| compound | symmetry | observed | method | remark | result |
|---|---|---|---|---|---|
| Rb8OBr3Cl3 | R-3m | - | HSE06 | - | calculated E_g (direct) 2.84 eV; calculated energy gap including spin-orbit interaction 2.84 eV |
| C15H13N3O5SZn | P-1 | - | r2SCAN+rVV10 | - | calculated E_g (direct) 2.74 eV |
| MgSeO4 | Cmce | - | HSE06 | - | calculated E_g (direct) 5.42 eV; calculated energy gap including spin-orbit interaction 5.24 eV |
| Li3GaP2 | Ibam | Li3GaP2 (Cmce): band gap 2.18 eV (powder, UV-Vis reflectance) | HSE06 | - | calculated E_g (direct) 1.40 eV; calculated energy gap including spin-orbit interaction 1.04 eV |
| CmIrH6 | R-3m | - | r2SCAN | - | calculated E_g (direct) 2.55 eV |
| Li3ZrV2Se6 | C2/m | - | HSE06 | - | calculated E_g (direct) 1.22 eV |
| In4Sb3P | Pmm2 | - | GW (G₀W₀@HSE06) | - | calculated E_g (direct) 0.28 eV; quasiparticle weight at the valence band maximum 0.74; Z(CBM) 0.75 |
| Sr2La2MgMnO8 | C2/m | - | HSE06 | - | calculated E_g (direct) 2.45 eV |
| NiF3 | C2/m | - | HSE06 | - | calculated E_g (direct) 3.08 eV |
| beta-YF3 | - | - | GW (G₀W₀@r2SCAN) | - | calculated E_g (direct) 12.26 eV; quasiparticle weight at the valence band maximum 0.81; Z(CBM) 0.87; calculated energy gap including spin-orbit interaction 12.25 eV; calculated direct band gap with SOC 12.25 eV |
| W3MoSe8 | P-6m2 | - | HSE06 | - | calculated E_g (direct) 1.63 eV; calculated energy gap including spin-orbit interaction 1.34 eV; calculated direct band gap with SOC 1.37 eV |
| Bi2S2BrCl | Pmm2 | - | HSE06 | - | calculated E_g (direct) 2.30 eV; calculated energy gap including spin-orbit interaction 1.43 eV; calculated direct band gap with SOC 1.72 eV |
| Y4C2PH | Cmcm | - | HSE06 | - | calculated E_g (direct) 0.25 eV; calculated energy gap including spin-orbit interaction 0.25 eV; calculated direct band gap with SOC 0.25 eV |
| BiRhGeO6 | P-31c | - | HSE06 | - | calculated E_g (direct) 0.57 eV |
| C2H7FeO8P | P21/c | - | HSE06 | - | calculated E_g (direct) 4.07 eV |
| Sr2YSbO6 | P21/c | - | HSE06 | - | calculated E_g (direct) 5.85 eV; calculated energy gap including spin-orbit interaction 5.78 eV; calculated direct band gap with SOC 5.85 eV |
| RbPmTe4 | P4/nbm | - | HSE06 | 4f levels left out | calculated E_g (direct) 1.56 eV; calculated energy gap including spin-orbit interaction 0.71 eV; calculated direct band gap with SOC 1.50 eV |
| B5H11 | P21/c | - | HSE06 | - | calculated E_g (direct) 5.89 eV; calculated energy gap including spin-orbit interaction 5.78 eV |
| Cs3TaTe2S2 | Fmm2 | - | HSE06 | - | calculated E_g (direct) 2.72 eV; calculated energy gap including spin-orbit interaction 2.57 eV; calculated direct band gap with SOC 2.63 eV |
| Tl2TbDySe4 | P2/m | - | HSE06 | 4f levels left out | calculated E_g (direct) 1.80 eV; calculated energy gap including spin-orbit interaction 1.66 eV; calculated direct band gap with SOC 1.75 eV |
| Rb2Pt3NpS6 | Fmmm | - | HSE06 | - | calculated E_g (direct) 2.09 eV |
| YInTe2 | R3m | - | HSE06 | - | calculated E_g (direct) 1.69 eV; calculated energy gap including spin-orbit interaction 0.22 eV; calculated direct band gap with SOC 1.58 eV |
| NaAcTc2O8 | I-4 | - | HSE06 | - | calculated E_g (direct) 1.78 eV |
| Rb3V2F7 | I4/mmm | - | r2SCAN+U | - | calculated E_g (direct) 2.66 eV |
| ZnInF3 | Pm-3m | - | HSE06 | - | calculated E_g (direct) 3.95 eV; calculated energy gap including spin-orbit interaction 3.57 eV |
| HfCl4 | P2/c | - | HSE06 | - | calculated E_g (direct) 5.24 eV; calculated energy gap including spin-orbit interaction 5.17 eV; calculated direct band gap with SOC 5.22 eV |
| CaAg3Cl6 | P-1 | - | HSE06 | - | calculated E_g (direct) 0.80 eV |
| MgAl2(PO4)2(OH)2·8H2O | P-1 | - | r2SCAN | - | calculated E_g (direct) 5.85 eV |
| MgCd2NpO6 | P21/c | - | HSE06 | - | calculated E_g (direct) 3.72 eV |
| NaTl3Cl6 | P21/c | - | HSE06 | - | calculated E_g (direct) 2.81 eV; calculated energy gap including spin-orbit interaction 2.75 eV; calculated direct band gap with SOC 2.82 eV |
| Ba5PbP2 | I4/mcm | - | HSE06 | - | calculated E_g (direct) 0.23 eV; calculated energy gap including spin-orbit interaction 0.07 eV; calculated direct band gap with SOC 0.13 eV |
| Bi3O4Cl | P4/mmm | Bi3O4Cl (phase not stated): band gap 2.8 eV | HSE06 | - | calculated E_g (direct) 2.54 eV; calculated energy gap including spin-orbit interaction 1.82 eV; calculated direct band gap with SOC 2.37 eV |